## VPBr, two-dimensional structure, under an in-plane biaxial strain of -1%
LDA results
remark: doubtful
electron work function: 4.32 eV

## Pd6Ge2Si (P-6, no. 174)
SevenNet-l3i5 (machine-learned potential) results
volume: 15.3 A^3/atom

## wurtzite Si0.5Ge0.5, under biaxial strain of +2.4% in the (10-10) plane, other dimensions fixed
PBEsol results
remark: without LO-TO splitting
ω_max(Γ): 392 cm^-1
experiment: Si0.5Ge0.5 (diamond-type random alloy, Fd-3m): highest zone-centre phonon = 490 cm⁻¹ (film, 300 K, Raman scattering)

## Ni4ZnPb (P-6m2, no. 187)
PBE results
E_form: 0.11 eV/atom

## fluorite-type SiO2
CHGNet 0.3.0 (machine-learned potential) results
ΔE (vs. P3121 phase): 1162 meV per atom

## delafossite CuYO2 (R-3m, no. 166)
optB88-vdW results
volume: 15.6 A^3/atom

## HfZrN2 (P-6m2), -1.2% biaxial strain in the (0001) plane
PBEsol results
lattice parameter a: 3.104 Å
cell parameter along the c axis: 5.446 Å
crystal density: 10.88 g/cm³
⟨dNN⟩: 2.244 Å
d_min(Hf–first shell): 2.237 Å
longest center-to-vertex distance in the Hf coordination polyhedron: 2.237 Å

## Cu2MnGaSe4 (I-4, no. 82), (001)-plane biaxial strain: +0.8%
PET-OMat-S (machine-learned potential) results
volume: 22.5 A^3/atom

## ordered AlP0.25As0.5Sb0.25 (Pm, no. 6)
PET-OMAD-S (machine-learned potential) results
E_form: -0.36 eV/atom

## Sc2Ge2Se5 (P-3m1, no. 164)
LDA results
min. optical phonon freq. at Γ (imag. as negative): 43.62 cm^-1

## YScInN3 (P3m1, no. 156)
LDA results
volume: 12.4 A^3/atom

## YHF (F-43m), at 8 GPa
r2SCAN results
remark: without LO-TO splitting
ω_max(Γ): 1053 cm^-1